DFT results

ReSeTe, S replacing Se (site 1 of 2) in a sheet, 1 in 12 / HISS+SOC / calculated widest gap near the Fermi level: 1.749 eV / calculated gap between filled and empty levels: 1.749 eV
Zn₂SSe (Pm, no. 6), neutral S-on-Se antisite (site 3 of 3), 24-atom cell / r²SCAN / calculated widest gap near the Fermi level: 2.174 eV / calculated gap between filled and empty levels: 2.174 eV
Mg₃HfTi₂N₆ (C2/m, no. 12), S replacing N (site 2 of 2), 1 in 18 / HSE / calculated widest gap near the Fermi level: 1.618 eV / calculated gap between filled and empty levels: 0.000 eV
cesium nonachlorodibismuthate (Cs₃Bi₂Cl₉) (P321, no. 150) / r²SCAN / calculated widest gap near the Fermi level: 3.491 eV / calculated gap between filled and empty levels: 3.491 eV [experimental value: Cs3Bi2Cl9 (Pnma): optical gap 3.28 eV (spectroscopic ellipsometry)]
rhombohedral LaAlO3 (R-3c), P substituting for Al, 25% P / GGA-PBEsol / calculated widest gap near the Fermi level: 2.339 eV / calculated gap between filled and empty levels: 2.339 eV [experimental value: undoped LaAlO3 (R-3c): band gap 5.6 eV (single crystal, optical measurement)]
zinc-blende GaN (F-43m) / BEEF-vdW / calculated widest gap near the Fermi level: 1.574 eV / calculated gap between filled and empty levels: 1.574 eV [experimental value: band gap 3.3 eV (cubic)]
CdZnSSe (P3m1, no. 156), neutral Zn-on-Cd antisite (next to 4 Se), 48-atom cell / HSE / calculated widest gap near the Fermi level: 1.729 eV / calculated gap between filled and empty levels: 1.729 eV [experimental value: Cd0.5Zn0.5S0.5Se0.5 (wurtzite, P63mc): band gap 2.43 eV (film, 300 K, optical transmission)]
Mo₄Se₃Te₅ (Pm, no. 6), S replacing Se (site 1 of 3), 1 in 6 / vdW-DF-C09 / calculated widest gap near the Fermi level: 0.452 eV / calculated gap between filled and empty levels: 0.452 eV
HgGa2Se2Te2 (C2), neutral Se vacancy, 35-atom cell / r²SCAN / calculated widest gap near the Fermi level: 1.245 eV / calculated gap between filled and empty levels: 1.245 eV
SrTl₂SnCl₆ (R3, no. 146), Se replacing Cl (site 2 of 2), 1 in 18 / GGA-PBEsol / calculated widest gap near the Fermi level: 2.381 eV / calculated gap between filled and empty levels: 0.233 eV
Rb₂NaIrCl₆ (I4/m, no. 87), neutral Cl interstitial, 30-atom cell / mTASK / calculated widest gap near the Fermi level: 2.220 eV / calculated gap between filled and empty levels: 0.000 eV
magnesium indium selenide (MgIn₂Se₄) (I4̄, no. 82), Ge replacing In (site 1 of 2), 1 in 10 / DD-RSH-CAM / calculated widest gap near the Fermi level: 1.479 eV / calculated gap between filled and empty levels: 0.881 eV / net spin moment of the cell: 1 μB / largest spin moment on one atom: 0.131 μB
RbKI₂O₆ (Pm, no. 6) / GGA-PBEsol / calculated widest gap near the Fermi level: 2.168 eV / calculated gap between filled and empty levels: 2.168 eV
InAl₂P₃ (R3, no. 146), neutral P vacancy (site 1 of 4), 48-atom cell / vdW-DF2 / calculated widest gap near the Fermi level: 1.212 eV / calculated gap between filled and empty levels: 0.000 eV
Na4RuH6 (R-3c) / DD-PBE0 / calculated widest gap near the Fermi level: 4.504 eV / calculated gap between filled and empty levels: 4.504 eV
diamond-cubic Ge (Fd-3m) / r2SCAN+D3(BJ) / calculated widest gap near the Fermi level: 0.475 eV / calculated gap between filled and empty levels: 0.475 eV